Computed values

crystal	space group	case	method	computed energy band gap [eV]	observed
CsNaTe	P4/nmm	(100) surface, 5.2 Å film	HISS	2.5	-
Cl<sub>6</sub>FeFr<sub>2</sub>Na	Fm-3m, #225	-	HSE06 hybrid DFT	3.1	-
Ni<sub>6</sub>Pd<sub>2</sub>SbSn<sub>3</sub>	Pmm2, #25	-	vdW-DF2	0.0	-
ordered Ga<sub>0.25</sub>Al<sub>0.75</sub>As<sub>0.5</sub>Sb<sub>0.5</sub>(11-20)	P3m1, #156	4.2 Å thick	HSE06 hybrid DFT	2.3	-
TiNb2Si2	P4/mbm	(101) surface, 9.2 Å film	HSE06 hybrid DFT	0.0	-
TiPt3	-	(100) film, about 8 Å thick	DFT-LDA	0.0	-
V3Si	Fm-3m	-	r2SCAN-L	0.0	V3Si (Pm-3n): band gap 0 eV (a metal, no gap)
CaSe<sub>3</sub>Sr<sub>2</sub>	Cmcm, #63	-	r2SCAN0	3.6	-
3R-silver indium oxide	-	-	mBJ	1.3	band gap 2.0 eV
GeN<sub>2</sub>Sr(001)	P2<sub>1</sub>/c, #14	5.2 Å thick	HSE12s+SOC	2.3	-
Cr<sub>2</sub>Hf<sub>3</sub>N<sub>5</sub>(001)	I4/mmm, #139	10.9 Å thick	r2SCAN+rVV10	0.0	-
BeCN<sub>2</sub>(100)	I-4m2, #119	14.8 Å thick	DFT (PBEsol)	3.7	-
AgAlHg<sub>2</sub>S<sub>4</sub>(100)	I-42m, #121	5.8 Å thick	HSE06 hybrid DFT	3.1	-
IrSb<sub>2</sub>Sc<sub>6</sub>	P-62m, #189	-	rMS-RPBEl	0.0	-
YTaO<sub>4</sub> (yttrium tantalate)	I4<sub>1</sub>md, #109	(110)-oriented surface, 4.9 Å thick	HSE06 hybrid DFT	5.9	YTaO4 (P2/c): optical gap 5.1 eV (at an unstated temperature, from absorption and luminescence, on a powder)
YZrZn6	P-6m2	-	r2SCAN meta-GGA	0.0	-